Computed values

Formula	Space group	Case	Method	Calculated energy gap [eV]	experiment
Hf4Co7Ge6	Im-3m	ε_biax = -0.75% in the (110) plane	GGA-PBE	0.00	-
hexagonal lanthanum sesquioxide	P-3m1	-	GW (G0W0@PBE)	5.17	band gap = 6.0 eV (approximate)
W3MoO12	Cm	at 10 GPa	HSE06@PBE	2.69	-
ordered Zr0.5Ti0.5O2	P2/c	ε_biax = -1% in the (010) plane	BLYP	2.77	unstrained Zr0.5Ti0.5O2 (alloy, Pbcn): band gap = 3.65 eV (diffuse reflectance at room temperature)
GeZrO3	Amm2	-	WC	2.38	-
CuTaS3	Pnma	-	HSE06 hybrid DFT	1.06	optical gap = 1.0 eV (roughly, at an unstated temperature, by diffuse reflectance, on a powder)
InAg7S4	C2/m	-	DFT-LDA	0.25	-
LiC	P-6m2	-	WC	0.00	-
Ba2TiRuO6	P4/mmm	(001) plane strained biaxially by -3%, remaining dimensions unchanged	GGA-PBEsol	0.00	-
MgO (magnesium monoxide)	Fm-3m	under uniaxial strain of +3% in the [111] direction	GW (G0W0@PBE)	6.47	unstrained MgO (Fm-3m): band gap = 7.67 eV (ground-state structure, not zinc-blende; at Γ)
ordered Ge0.5Si2.5N4	Pm	ε_biax = -0.8% in the (001) plane	HSE06@PBE	5.70	-
ordered In0.5Ga0.5S	P-6m2	-	PBE+D3(BJ)	0.96	-
ZrGeO4 (zirconium orthogermanate)	I4_1/a	-	revPBE	3.51	-
AuGaGeSe4	I-4	+2.25% shear, axes [001] and [100]	HSE06@PBE	1.23	-
brookite titanium(IV) oxide	Pbca	ε = -1.5% along [010], all other strain components zero	GFN1-xTB (tight binding)	2.07	unstrained TiO2 (brookite, Pbca): band gap = 3.0 eV
Ga3PSb2	Imm2	-	GW (G0W0@PBE)	0.81	-
GaBP2	P3m1	ε_biax = -1% in the (0001) plane	GW (G0W0@PBEsol)	0.85	-
KLuZr2O6	Pmm2	-	PBE0@PBE	6.02	-
Mg3Pd3As4	P-43m	under uniaxial strain of +0.8% in the [111] direction	GGA-PBEsol	0.00	-
Sc2Cd3SnO8	Cm	ε = +3% along [001], all other strain components zero	revTPSS	1.08	-
Ti2RhAl	P4/mmm	-	GGA-PBE	0.00	-
SrBeO2	Cmcm	-	GGA-PBE	3.62	-
GeSb2Se4	-	2D form	HSE06 hybrid DFT	0.30	-
Zr2IrAuSn2	R3m	-	PW91	1.17	-
ordered In0.75Ga0.25Se	P3m1	under uniaxial strain of +1.2% in the [1-100] direction	HSE06@PBE	0.86	-
WMoS3Te	Imm2	(010) plane strained biaxially by -2.25%, remaining dimensions unchanged	PBE+D3(BJ)	0.00	-
ordered Mg0.5Zn0.5O	P3m1	-	SCAN	2.14	Mg0.5Zn0.5O (alloy): band gap = 4.5 eV (film)
PbCd2Te3	P3m1	-	PBE+D3	1.02	-
Mo2Ru2CAs3	P3m1	-	DFT-LDA	0.00	-
SrTiO3 (strontium titanium trioxide)	P4mm	5 GPa	GW (G0W0@LDA)	3.46	SrTiO3 (cubic perovskite) at ambient pressure: band gap = 3.25 eV (indirect)
Na3SbO3	I-43m	at 3 GPa	GGA-PBE	3.07	-
CaCd2Zn3O6	P3m1	-	HSE06@PBE	1.73	-